tetragonal Ga2 Pt4 Sr1(0 0 1) slab (No. 136), 6.0 Å thick film by HSE (remark: doubtful: it includes the strain energy of another functional's geometry) → surface energy 1.49 J m⁻²
Ag3Cu2 (P4/nmm), (101) surface, 8.4 Å film by HSE12 → near-Fermi-level density of states (DOS, window half-width ≈ 0.2 eV) 0.237 states/eV per atom
trigonal Cu3 Ta2 Ti2 (No. 156) by r²SCAN+SOC → E_form -0.03 eV/atom
tetragonal Au1 Cu1 Pt4(1 1 0) slab (No. 123), 5.9 Å thick film by r²SCAN → near-Fermi-level density of states (DOS, window half-width ≈ 0.2 eV) 1.069 states/eV per atom
tetragonal Pd1 Pt5(1 1 0) slab (No. 123), 3.9 Å thick film by PBEsol+DMFT → largest paramagnetic-state d-shell local moment at long times 0.078 Bohr magnetons, highest instantaneous on-site magnetic moment of the d electrons 0.747 Bohr magnetons, mass enhancement m*/m 1.022
Ca6Cu2PdAu3 (Cmmm) by SevenNet-0 (machine-learned potential) → E_form -0.57 eV/atom
monoclinic Ag1 Al5 Co1 (No. 8) by GGA-PBEsol → cell length a 4.927 Å, unit-cell parameter b 2.846 Å, c-axis lattice parameter 15.06 Å, mass density 4.774 g/cm3, average nearest-neighbor distance ⟨dNN⟩ 2.630 Å, average bond length from Ag to its 6 closest atoms 2.777 Å
rhombohedral Ag1 Ba1 Pd1 Zn1(11-20) slab (No. 160), 9.0 Å thick film by HSE → calculated band gap Eg 0.00 eV
TaNb2MoS8 (P-6m2), neutral Nb interstitial, 48-atom cell, from the pure elements by MACE-MPA-0 (machine-learned potential) (remark: doubtful: it includes the strain energy of another functional's geometry) → energy of formation -1.75 eV
Zr5Ru4Cu (P4/mmm), (110) surface, 9.1 Å film by MACE-MPA-0 (machine-learned potential) → surface energy 1.70 J m⁻²
monoclinic F5 Mn1 Mo1 (No. 15), neutral V_F center (site 2 of 3), 28-atom host supercell, chemical potentials taken from the elemental phases by GGA-PBEsol → energy of formation 4.79 eV
zinc-blende CdSe (F-43m), (110) surface, 4.3 Å film by r²SCAN → conduction band minimum below the vacuum level 3.72 eV; vs measured: CdSe (wurtzite, P63mc): electron affinity = 4.95 eV (300 K)
orthorhombic Pd5 Ti3 (No. 72), neutral V_Ti center (next to 10 Pd and 2 Ti), calculated in a cell of 32 atoms by r²SCAN → average outward relaxation of the first-neighbor shell around the defect -0.005 Å, maximum atomic displacement in the host lattice 0.212 Å
orthorhombic As1 Ni2 Sn1(0 0 1) slab (No. 59), 13.0 Å thick film by DFT-LDA → near-Fermi-level density of states (DOS, window half-width ≈ 0.2 eV) 0.616 states/eV per atom
Ga3NPSb (Imm2), (100) surface, 5.5 Å film by DFT-LDA → near-Fermi-level density of states (DOS, window half-width ≈ 0.2 eV) 0.207 states/eV per atom
trigonal ordered Na0.5Li0.5BeP (No. 164), neutral Na_Li center, 54-atom host supercell, chemical potentials taken from the elemental phases by GGA-PBEsol → energy of formation 0.63 eV
orthorhombic Ga3 La2 Pt4 Y1 (No. 21), Pb_Ga center (8-fold site), substitution level 1/9 by r²SCAN → near-Fermi-level density of states (DOS, window half-width ≈ 0.4 eV) 0.594 states/eV per atom
stannite-type Cu2HgSnTe4, Mn_Cu center, substitution level 1/8 by PBEsol+U (remark: doubtful: the moment doesn't fit the electron count, so bands are partly filled on this k-mesh) → calculated ε(lowest unoccupied) − ε(highest occupied) 0.000 eV
orthorhombic Au1 In1 La1 (No. 62) by GGA-PBEsol → volume per atom 24.7 Å^3/atom; vs measured: Au1 In1 La1 (P-62m): volume = 24.79 Å³/atom (diffraction)
orthorhombic C2 Fe2 La1(0 1 0) slab (No. 70), 8.5 Å thick film by OFR2 → near-Fermi-level density of states (DOS, window half-width ≈ 0.2 eV) 0.515 states/eV per atom
monoclinic Nb5 Ta6(1 0 0) slab (No. 12), 11.7 Å thick film by GGA-PBEsol → near-Fermi-level density of states (DOS, window half-width ≈ 0.2 eV) 1.272 states/eV per atom
tetragonal Cl1 Cs2 Ga1 H4 (No. 123) by HSE → cell length a 6.599 Å, c-axis lattice parameter 5.043 Å, mass density 2.835 g/cm3, average nearest-neighbor distance ⟨dNN⟩ 2.220 Å, average bond length from Cl to its 2 closest atoms 2.522 Å
hexagonal Re1 Si1 Ta1 (No. 189) by HSE → calculated band gap Eg 0.00 eV; vs measured: Re1 Si1 Ta1 (Ima2): band gap = 0 eV (a metal, no gap)
hexagonal Cu1 Nb1 Se2 (No. 186), neutral Cu_i center, 32-atom host supercell, chemical potentials taken from the elemental phases by MACE-MPA-0 (machine-learned potential) → energy of formation 0.75 eV
ScHfCoZn (P4mm) by MS-B86bl (remark: doubtful) → maximum site-projected spin moment 1.205 Bohr magnetons
hexagonal Ga1 Sr1 Zn1 (No. 194), Ag_Zn center, substitution level 1/8 by r²SCAN → substitution energy E_sub 0.10 eV
tetragonal Al12 Sr1 (No. 139) by GGA-PBEsol → near-Fermi-level density of states (DOS, window half-width ≈ 0.4 eV) 0.427 states/eV per atom
cubic americium phosphide (AmP) (No. 225), (1 1 0) surface, 8.0 Å thick film by GGA-PBEsol → work function φ 3.28 eV
cubic Ba1 Cs1 H6 Ir1 (No. 216) by WC (remark: doubtful) → harmonic average of the effective mass of holes over crystal directions 7.668 m0
monoclinic ordered CdS0.25Te0.75 (No. 8) by GGA-PBEsol → cell length a 7.719 Å, unit-cell parameter b 4.467 Å, c-axis lattice parameter 14.80 Å, mass density 5.713 g/cm3, average nearest-neighbor distance ⟨dNN⟩ 2.692 Å, average bond length from S to its 4 closest atoms 2.616 Å
orthorhombic Al1 As1 Ga1 N1 (No. 31) by PBEsol+D3(BJ) → near-Fermi-level density of states (DOS, window half-width ≈ 0.2 eV) 0.078 states/eV per atom
tetragonal ordered Sr0.5Ca0.5Te2 (No. 125), Lu_Sr center, dopant: Lu, 12.5% by vdW-DF2 → calculated widest gap in the density of states around EF 0.216 eV, calculated ε(lowest unoccupied) − ε(highest occupied) 0.000 eV